Calculated properties

| formula | symmetry | method | remark | E<sub>form</sub> [eV/atom] | observed |
|---|---|---|---|---|---|
| CdHg2Se3 | Imm2 | PBE | doubtful: it includes the strain energy of another functional's geometry | -0.36 | - |
| K2TaBiO6 | P4/mmm | r²SCAN | - | -2.08 | - |
| Re3P | I-42m | MACE-MPA-0 (machine-learned potential) | - | -0.09 | - |
| tr6-calcium disilicide | - | PBEsol | - | -0.42 | formation enthalpy -113.4 kJ/mol (6-layer polytype, powder, 298 K, Knudsen effusion mass spectrometry and microbalance) |